{"compound": "Cd₆Zn₆S₉Te₂Se", "space_group": "P31m", "method": "Stillinger-Weber (force field)", "bulk modulus [GPa]": 76}
{"compound": "MoPd₂Si₃", "space_group": "Pmc2₁", "method": "DFT-PBEsol", "Debye characteristic temperature from elastic data [K]": 480.1}
{"compound": "zero-dimensional perovskite Cs₄PbBr₆", "method": "hybrid DFT (HSE06)", "unit-cell parameter a [Å]": 13.98, "c-axis lattice parameter [Å]": 17.48, "experiment": "a = 13.719, c = 17.308 Å (trigonal zero-dimensional halide, powder, 298 K, hexagonal setting, synchrotron XRD)"}
{"compound": "MgNi₂O₄", "space_group": "Cmcm", "system": "substitutional germanium impurity at the nickel site, 1 in 12", "method": "hybrid DFT (HSE06)", "average DOS within approximately ±0.4 eV of the Fermi level [states/eV per atom]": 0.016, "total magnetization of the cell [μ_B]": 12, "largest local spin magnetic moment μ_spin [μ_B]": 1.633}
{"compound": "VFe₄AlSi₂(112̄0)", "space_group": "R3̄m", "system": "3.9 Å film", "method": "DFT (r2SCAN)", "remark": "doubtful", "magnetic moment per atom [Bohr magnetons per atom]": 0.92}
{"compound": "Ba₃Ti₂MnO₉", "space_group": "P3̄m1", "system": "neutral titanium on the barium site (site 1 of 2), 45-atom cell, from the pure elements", "method": "DFT (r2SCAN)", "remark": "doubtful: the cell's symmetry or starting geometry may have kept it from a lower structure", "defect formation energy [eV]": 4.21}
{"compound": "HfZrSSe3", "space_group": "Cm", "method": "rVV10", "volume per atom [Å³ per atom]": 25.2}
{"compound": "Co₃Ag₂Cu₂", "space_group": "R3m", "method": "MACE-MPA-0 (machine-learned potential)", "formation enthalpy [eV per atom]": 0.25}
{"compound": "BaRh₂Sn", "space_group": "P6₃/mmc", "method": "hybrid DFT (HSE06)", "computed electronic band gap [eV]": 0.00}
{"compound": "Sr3Sn2O7", "space_group": "Cmcm", "system": "Ca substituting for Sr (8-fold site), 1 in 6", "method": "MS0", "remark": "doubtful: it includes the strain energy of another functional's geometry", "substitution energy E_sub [eV]": 0.05}
{"compound": "V₂W₅C₂N₅", "space_group": "P3m1", "method": "vdW-DF3-opt2", "remark": "doubtful: it includes the strain energy of another functional's geometry", "formation enthalpy [eV per atom]": -0.60}
{"compound": "antifluorite Rb₂O(110)", "system": "4.7 Å film", "method": "TM", "electron affinity (EA) [eV]": 1.35}
{"compound": "YCo₂Ge₂(100)", "space_group": "P4/nmm", "system": "6.0 Å film", "method": "MACE-MPA-0 (machine-learned potential)", "specific surface energy [J/m2]": 1.46}
{"compound": "rutile GeO₂", "method": "DD-r2SCANH+SOC", "computed widest band gap in the vicinity of the Fermi level [eV]": 5.084, "computed ε(lowest unoccupied) − ε(highest occupied) [eV]": 5.084, "experiment": "band gap = 4.68 eV (rutile, 10 K, optical absorption)"}
{"compound": "ordered TlBr₀.₈I₀.₂(100)", "space_group": "C2/m", "system": "13.5 Å film", "method": "DFT (r2SCAN)", "ionization energy [eV]": 5.61}
{"compound": "CdBe₂S₃", "space_group": "Cc", "method": "DFT (r2SCAN)", "computed electronic band gap [eV]": 3.47}
{"compound": "SrO₂(010)", "space_group": "C2/c", "system": "3.8 Å film", "method": "DFT-PBEsol", "ionization energy [eV]": 4.58}
{"compound": "CaFeIrP₂", "space_group": "I4̄m2", "method": "DFT (r2SCAN)", "average DOS within approximately ±0.2 eV of the Fermi level [states/eV per atom]": 0.316}
{"compound": "TiTa₃Co₈", "space_group": "P4̄m2", "system": "substitutional tungsten impurity at the tantalum site (next to 12 Co and 4 Ta), 1 in 6", "method": "PET-OMat-S (machine-learned potential)", "substitution energy E_sub [eV]": 0.74}
{"compound": "BaZrO₃(101̄0)", "space_group": "R3̄c", "system": "6.8 Å film", "method": "DFT (r2SCAN)", "electron affinity (EA) [eV]": 1.26}
{"compound": "Pb5SSe2Te2", "space_group": "C2/m", "system": "(010) surface, 8.8 Å film", "method": "DFT-PBEsol", "ionization energy [eV]": 4.70}
{"compound": "WPt₂Ni(100)", "space_group": "I4/mmm", "system": "9.5 Å film", "method": "hybrid DFT (HSE06)", "average DOS within approximately ±0.2 eV of the Fermi level [states/eV per atom]": 0.433}
{"compound": "Pt9Cu2Ga", "space_group": "P4/mmm", "system": "neutral Cu vacancy, 48-atom cell", "method": "optPBE-vdW", "average DOS within approximately ±0.4 eV of the Fermi level [states/eV per atom]": 0.819}
{"compound": "SrPt₂SnAs(010)", "space_group": "P2₁/m", "system": "4.5 Å film", "method": "rMS-RPBEl", "average DOS within approximately ±0.2 eV of the Fermi level [states/eV per atom]": 0.428}
{"compound": "Ga₄Al₂AsSb₅", "space_group": "P3m1", "system": "substitutional tin impurity at the antimony site (site 3 of 5), 1 in 20", "method": "PET-OMat-S+D3(BJ) (machine-learned potential)", "substitution energy E_sub [eV]": 0.75}
{"compound": "Cu₂CdSiSe₃Te(010)", "space_group": "Cm", "system": "12.3 Å film", "method": "HSEsol", "electron affinity (EA) [eV]": 4.05}
{"compound": "Na₂AgTlCl₆", "space_group": "R3", "system": "substitutional cadmium impurity at the thallium site, 1 in 4", "method": "r2SCAN+rVV10", "remark": "doubtful", "total magnetization of the cell [μ_B]": 0.192, "largest local spin magnetic moment μ_spin [μ_B]": 0.028}
{"compound": "CuI", "system": "neutral iodine on the copper site in a sheet, 36-atom cell", "method": "HISS", "remark": "doubtful: a label or description may not fit the structure that was computed", "ionization energy [eV]": 6.01}
{"compound": "Zr₂Ga(101̄0)", "space_group": "P6₃/mmc", "system": "12.5 Å film", "method": "DFT-PBEsol", "work function [eV]": 3.82}
{"compound": "Ge₈SeS₃Te₄", "system": "free-standing 2D crystal", "method": "rMS-RPBEl", "remark": "doubtful", "ionization energy [eV]": 4.06}
{"compound": "BaMgAu₂Zn(100)", "space_group": "I4̄m2", "system": "4.3 Å film", "method": "DFT (r2SCAN)", "average DOS within approximately ±0.2 eV of the Fermi level [states/eV per atom]": 0.414}
{"compound": "BaSrAgBi(110)", "space_group": "F4̄3m", "system": "8.6 Å film", "method": "DFT-PBEsol", "computed electronic band gap [eV]": 0.00}